First-principles data

LaY₂Ni₄Zn₂ [C2/m] | PBEsol | atomic volume: 17.6 Å^3/atom
K₄In₄Po₃Te [Cm] | PBEsol | atomic volume: 37.7 Å^3/atom
Mg₆Te₅Se [C2/m] | PBEsol | atomic volume: 24.8 Å^3/atom
BaCo₂Ge₂ [I4/mmm] | PET-OMat-S (machine-learned potential) | atomic volume: 20.2 Å^3/atom
MoSeTe [Cm], (100) biaxial strain, ε = -1% | rev-vdW-DF2 | atomic volume: 22.6 Å^3/atom
C₁₀H₁₀Cl₂HgN₆O₂ [P1̄], 6 GPa | rVV10 | atomic volume: 9.1 Å^3/atom; vs measured: C10H10Cl2HgN6O2 (P-1) at ambient pressure: volume 11.54 Å³/atom (298 K, diffraction)
Mg₄CuGa [I422], 8 GPa | LDA | atomic volume: 16.2 Å^3/atom
TiMoN2 [Pmm2] | r2SCAN | atomic volume: 9.8 Å^3/atom
Sc₄SeS₃ [Cmmm] | PET-OMAD-S (machine-learned potential) | atomic volume: 17.7 Å^3/atom
CuInSi₂O₆ [R3], (0001) biaxial strain, ε = +1% | PET-MAD-S 1.6+D3(BJ) (machine-learned potential) | atomic volume: 9.7 Å^3/atom
Ti₂MoWAg₆Al₆ [Fmmm], +1.2% uniaxial deformation along [010] | r2SCAN (remark: doubtful: it relaxed to a cell whose proportions differ from the given one's by over 8%) | atomic volume: 16.1 Å^3/atom
W₄S₂Se₅Te [P3m1] | GFN1-xTB (tight binding) | atomic volume: 18.3 Å^3/atom
Mn₂FePb [P4/mmm] | rMS-RPBEl | atomic volume: 15.9 Å^3/atom
P₂S₃ [P2₁/c] | r²SCAN+D3(BJ) | atomic volume: 22.5 Å^3/atom
AgCu₂O₄ [Imma] | PBEsol | atomic volume: 12.5 Å^3/atom
Sr₃Ta₂TiO₉ [P3̄m1], -1.6% uniaxial deformation along [112̄0] | SevenNet-l3i5 (machine-learned potential) | atomic volume: 13.1 Å^3/atom
cubic ScPb₂TaO₆, 3 GPa | r2SCAN | atomic volume: 13.3 Å^3/atom
TiCo6Ge6 [P6/mmm] | r2SCAN | atomic volume: 12.6 Å^3/atom
Sr₂CdZnO₂S₂ [P3m1] | r2SCAN | atomic volume: 20.4 Å^3/atom
Mg₃Cd₂BeSe₆ [P3m1] | PET-OMat-S (machine-learned potential) | atomic volume: 26.4 Å^3/atom
Pt7Cu [Fm-3m] | GFN1-xTB (tight binding) | atomic volume: 16.8 Å^3/atom; vs measured: volume 14.77 Å³/atom (diffraction)
MnFe₃C₄ [Pmm2] | LDA | atomic volume: 7.3 Å^3/atom
MgYRh₂Sn₂ [P3̄m1] | MS0 | atomic volume: 19.7 Å^3/atom
Sn₃SeTe₂ [P3̄m1], -0.5% uniaxial deformation along [0001] | AM05 | atomic volume: 30.1 Å^3/atom
Sr₆In₂O [Fm3̄m] | MACE-MPA-0 (machine-learned potential) | atomic volume: 34.0 Å^3/atom
CuAlSe₂ [P6₃/mmc] | LDA | atomic volume: 21.1 Å^3/atom; vs measured: CuAlSe2 (I-42d): volume 21.54 Å³/atom (diffraction)
Al₃GaP₄S₁₂Se₄ [P1] | PBEsol | atomic volume: 22.9 Å^3/atom
Ru₇Pt [Fmm2] | PET-MAD-S 1.6 (machine-learned potential) | atomic volume: 13.7 Å^3/atom
LaNiAs₂ [P4/nmm] | PET-MAD-S 1.6 (machine-learned potential) | atomic volume: 20.3 Å^3/atom
double perovskite Sr₂CuWO₆, (100) biaxial strain, ε = -1.5% | r2SCAN | atomic volume: 12.3 Å^3/atom; vs measured: unstrained Sr2CuWO6 (I4/m): volume 12.40 Å³/atom (diffraction)
Sr₂CuPBi [P2₁/m] | MACE-MPA-0 (machine-learned potential) | atomic volume: 30.6 Å^3/atom
SbTe3 [Cmcm] | LDA | atomic volume: 29.7 Å^3/atom